We ran r²SCAN on Ti3CoIr2Al6 [Cmmm] (at 15 GPa) and found that its unit cell dimension a is 3.986 Å, its lattice constant b is 11.95 Å, its lattice parameter c is 6.729 Å, its mass per unit volume is 7.761 g/cc, its mean NN distance is 2.524 Å and its d_min(Ir–first shell) is 2.465 Å.
We ran r2SCAN+D3(BJ) on 2H-tungsten(IV) selenide [P63/mmc] and found that its unit cell dimension a is 3.299 Å, its lattice parameter c is 13.08 Å, its mass per unit volume is 9.208 g/cc, its mean NN distance is 2.530 Å, its d_min(Se–first shell) is 2.530 Å and its longest Se–neighbour distance in the first coordination sphere is 2.530 Å. Experimentally, it has a = 3.282, c = 12.937 Å (2H) and a density of 9 g/cm³ (hexagonal).
We ran r²SCAN on orthorhombic SSc2Se2 [Immm] (external pressure of 3 GPa) and found that its unit cell dimension a is 3.690 Å, its lattice constant b is 5.344 Å, its lattice parameter c is 11.22 Å, its mass per unit volume is 4.201 g/cc, its mean NN distance is 2.605 Å and its d_min(Sc–first shell) is 2.568 Å.
When alpha-Bi2O5Se [Aem2] (under uniaxial strain of -0.8% in the [001] direction) is calculated with r2SCAN+D3(BJ), the unit cell dimension a is 11.39 Å, the lattice constant b is 16.31 Å, the lattice parameter c is 5.436 Å, the mass per unit volume is 7.593 g/cc, the mean NN distance is 1.928 Å and the d_min(Bi–first shell) is 2.056 Å. Experiment gives Bi2O5Se (Aem2) a = 11.425, b = 16.244, c = 5.487 Å (293 K, diffraction, on the paper's own axes).